compound, symmetry, case, functional, remark, result, lab value
tetragonal AgEuTeF, P4/nmm, "+3% [110] uniaxial strain, lateral dimensions fixed", HSE, -, maximum spin magnetic moment on a single atom 6.726 μ_B, -
Mg2MnIBr5, Cm, spins alternating (110) planes, HSE, -, maximum spin magnetic moment on a single atom 4.554 μ_B, -
tetragonal MoLi2NaO4, I-42m, -, r²SCAN, -, maximum spin magnetic moment on a single atom 0.737 μ_B, -
orthorhombic Cu3BaO4, Cmmm, "-2.25% [100] uniaxial strain, lateral dimensions fixed", GGA-PBEsol, doubtful, maximum spin magnetic moment on a single atom 0.162 μ_B; strain-induced change in total energy 6.661 meV atom⁻¹, -
Sr2ScRuO6, C2/m, -, MGGAC, -, maximum spin magnetic moment on a single atom 2.171 μ_B, "Sr2ScRuO6 (P21/c): ordered moment 1.97 μB (for Ru, 3 K, neutron powder diffraction)"
rhombohedral CrRbSe2, R-3m, up-up-down-down magnetic structure, SCAN0, -, maximum spin magnetic moment on a single atom 3.132 μ_B; magnetic energy difference ΔE vs. the FM-start calculation 54.07 meV per Cr atom, -
NiGeF4, C2/c, at 3 GPa, HISS, -, maximum spin magnetic moment on a single atom 1.808 μ_B, -
monoclinic NiLaBaSbO6, Cm, using the BaLaNiBiO6 cell parameters, GAM, -, maximum spin magnetic moment on a single atom 1.534 μ_B, -
monoclinic VOI, P2/c, -, r2SCAN+rVV10, -, maximum spin magnetic moment on a single atom 1.853 μ_B, -
CrGaF6, P-3, -, HSE, -, maximum spin magnetic moment on a single atom 2.861 μ_B; relative energy E_rel (reference: R-3 ordering) 0.614 meV atom⁻¹, -
ScVO3, Pnma, "+1% uniaxial strain along [010], other dimensions held", GGA-PBEsol, -, maximum spin magnetic moment on a single atom 1.513 μ_B; strain-induced change in total energy 0.818 meV atom⁻¹; uniaxial stress σ (positive in tension) 2.574 GPa, -
rhombohedral TaCr3Ag2S8, R-3m, parallel (FM) spin order, MVS, -, maximum spin magnetic moment on a single atom 3.106 μ_B, -
hexagonal MnS2, P63mc, -, HSE, -, maximum spin magnetic moment on a single atom 3.373 μ_B, "MnS2 (Pa-3): ordered moment 5 μB (for Mn, 4.2 K)"
La2CoCuO6, R-3, -, v2-sregTM, -, maximum spin magnetic moment on a single atom 0.718 μ_B, -
C10H2CuF12O4, P-1, at 3 GPa, optB86b-vdW+U+SOC, -, maximum spin magnetic moment on a single atom 0.653 μ_B; magnitude of the largest atomic orbital magnetic moment 0.036 μ_B, -
monoclinic CrInO2, C2/m, -, HSE, -, maximum spin magnetic moment on a single atom 2.846 μ_B, -